DFT (PBEsol) gives Cs2AcLaS4 (P2/m) (remark: doubtful) an electron effective mass of 0.55 mₑ.
PET-OMat-S (machine-learned potential) gives Ag4SrBa3Se6 (Cm, monoclinic) (biaxially strained by -1.5% in the (100) plane) a frequency of the lowest Γ-point optical mode (negative values denote imaginary frequencies) of 36.47 1/cm.
HSE06 hybrid DFT predicts that MoSi2-type PdTi2 (I4/mmm, tetragonal) (biaxially strained by +1.5% in the (110) plane) has a density of states N(E) averaged over approximately EF ± 0.2 eV of 0.492 states/eV per atom, a mean Fermi speed of 5.397 10⁵ m/s, a strain energy of 5.709 meV/atom and a mean in-plane stress σ∥ (positive = tensile) of 3.442 GPa.
SevenNet-0+D3(BJ) (machine-learned potential) predicts that AuRbCsSb (P21/m, monoclinic) (remark: doubtful: it relaxed to a cell whose proportions differ from the given one's by over 8%) has an average volume per atom of 37.8 Å3/atom.
r2SCAN meta-GGA predicts that Pd2PtSi2 (P4/mbm, tetragonal) has an enthalpy of formation of -0.51 eV/atom.
MACE-MPA-0 (machine-learned potential) predicts that Bi4GaIn3S4 (P1, triclinic) (remark: doubtful: it includes the strain energy of another functional's geometry) has an enthalpy of formation of -0.30 eV/atom.
DFT (PBEsol) gives SnGe3RuP4 (P1, triclinic) an enthalpy of formation of -0.21 eV/atom.
r2SCAN meta-GGA predicts that AlGa3N2P2 (Cm, monoclinic) has a lattice parameter a of 12.85 Å, a b of 3.504 Å, a length of lattice vector c of 6.077 Å, a density ρ of 4.446 g/cm3, an average nearest-neighbour interatomic distance of 2.060 Å and a β angle of the conventional unit cell of 117.1 degrees.
DFT (PBEsol) predicts that WScN3 (P21/m, monoclinic) has a total (electronic + ionic) dielectric constant of 21.3.
HSE03 predicts that Ga2Al2PAsSb2 (Amm2, orthorhombic) has an average volume per atom of 25.3 Å3/atom.
DFT (PBEsol) gives CdCa2O3 (Immm, orthorhombic) a total (electronic + ionic) dielectric constant of 16.0.
r2SCAN+D3(BJ) gives TiHf2Te6 (P-3m1, trigonal) (+2% (0001) biaxial strain, out-of-plane dimension fixed) a density of states N(E) averaged over approximately EF ± 0.2 eV of 0.265 states/eV per atom and a mean in-plane stress σ∥ (positive = tensile) of 1.824 GPa.
DFT-LDA predicts that Tl2CsI3 (P-3m1, trigonal) has an enthalpy of formation of -1.37 eV/atom.
PET-OMat-S (machine-learned potential) gives RhTa5 (P4/mmm, tetragonal) (biaxially strained by +2% in the (001) plane) (remark: without LO-TO splitting) a highest Γ-point phonon frequency of 173 1/cm.
r2SCAN meta-GGA gives InLaTe2 (R3m, rhombohedral) (uniaxial [11-20] strain of +1%) a length of lattice vector c of 24.64 Å, a density ρ of 5.509 g/cm3, an average nearest-neighbour interatomic distance of 3.278 Å, a d_min(Te–first shell) of 3.216 Å, a maximum distance from Te to its first-shell neighbors of 3.617 Å and a ⟨ε⊥⟩ of -0.310 %.
r2SCAN meta-GGA predicts that Sn5Mg (P-62m, hexagonal) (uniaxial [0001] strain of +1.5%) has an average volume per atom of 26.1 Å3/atom.
MS-PBEl gives Ga3NAs2 (P3m1, trigonal) (at p = 1.5 GPa) an average volume per atom of 18.9 Å3/atom.
DFT (PBEsol) predicts that AuRb2H (R-3m, rhombohedral) has a total (electronic + ionic) dielectric constant of 8.2.
DFT (PBEsol) predicts that BaSrZrPdO6 (F-43m) (remark: doubtful) has a direction-averaged hole mass mh (harmonic mean) of 2.153 mₑ.
WC predicts that TlAgTe (Cmcm, orthorhombic) (remark: doubtful: the gap is so narrow that the bands may be inverted) has a direction-averaged hole mass mh (harmonic mean) of 0.380 mₑ.
r2SCAN meta-GGA gives AuTa (P4/mmm, tetragonal) (periodic 3/3 multilayer) a density ρ of 17.84 g/cm3, an average nearest-neighbour interatomic distance of 2.840 Å, a lattice parameter a of 3.389 Å, a length of lattice vector c of 9.190 Å, an avg. distance from Ta to its 8 NNs of 2.838 Å and an avg. distance from Au to its 8 NNs of 2.850 Å.
r2SCAN meta-GGA gives Al2RuCa (P4/mmm, tetragonal) an enthalpy of formation of -0.48 eV/atom.
DFT (PBEsol) predicts that M'-type lutetium orthotantalate (biaxially strained by +2.4% in the (100) plane) has a total (electronic + ionic) dielectric constant of 24.7. In experiments on unstrained LuTaO4 (M'-type fergusonite, P2/a, P2/c), the static permittivity is 16.2 (ceramic, 300 K, infrared reflectivity fit).
r2SCAN meta-GGA gives Mg2LaHgP3 (P63/mmc) (+2.4% uniaxial strain along [11-20], other dimensions held) a strain energy of 4.981 meV/atom and a tension-positive uniaxial stress of 2.820 GPa.